## LaF₃ (lanthanum fluoride) (P6₃/mmc), uniaxial strain ε = +2% along [0001]
QSGW results
photon energy at which the absorption coefficient reaches 10 μm⁻¹: 13.02 eV
reflectivity R(λ = 589 nm): 4.342 %
real part of the complex refractive index at 589 nm: 1.526
extinction coefficient at 589 nm: 0.000
real part of the complex refractive index at 193 nm: 1.577
extinction coefficient at 193 nm: 0.000
expt.: unstrained LaF3 (P-3c1): refractive index 1.6 (approximate)

## Ag₅Au₂ (C2/m), under biaxial strain of -1% in the (100) plane
r2SCAN results
unit cell dimension a: 5.107 Å
length of lattice vector b: 2.885 Å
c lattice constant: 16.46 Å
theoretical density: 12.83 g cm⁻³
⟨dNN⟩: 2.861 Å
shortest Au–X distance (X in the first shell): 2.869 Å

## Ag₃CuAl₄ (Pmmm)
AM05 results
density of states within about 0.2 eV of the Fermi energy: 0.354 states/eV per atom

## Li₈WSe₃O₁₆ (P2)
r2SCAN results
median optical transition energy E_med: 9.679 eV

## BaSbO3 (C2/m)
PBEsol results
remark: doubtful: the cell is unstable against strain in DFT
polycrystalline shear modulus in the Voigt-Reuss-Hill approximation: 30.81 GPa
E_VRH: 86.08 GPa
Poisson's ratio (Hill): 0.397
polycrystalline longitudinal elastic wave velocity vl: 5.158 km s⁻¹
polycrystalline transverse sound velocity: 2.133 km s⁻¹
ΘD (elastic): 291.0 K

## MoFeIr2 (P4/mmm), +1.2% uniaxial strain along [001]
r2SCAN results
average strain perpendicular to the loading direction: -0.331 %

## KH (potassium hydride) (Fm3̄m)
AM05 results
V/N: 23.1 Å3/atom
expt.: volume 23.15 Å³/atom (diffraction)

## CaNiSi2 (R-3m)
HISS results
bulk modulus B: 92 GPa

## CaYCo₂Al (Imm2)
MACE-MPA-0 (machine-learned potential) results
V/N: 18.9 Å3/atom

## CrTi₂MoN₄ (R3m)
PBEsol results
theoretical density: 6.737 g cm⁻³
⟨dNN⟩: 2.075 Å
unit cell dimension a: 2.958 Å
c lattice constant: 29.24 Å
mean Mo-site bond distance (CN = 6): 2.157 Å

## ScB₁₂ (scandium dodecaboride) (Fm3̄m)
BEEF-vdW results
density of states within about 0.4 eV of the Fermi energy: 0.082 states/eV per atom

## LiLaSe₂ (R3̄m)
AM05 results
ΘD (elastic): 245.1 K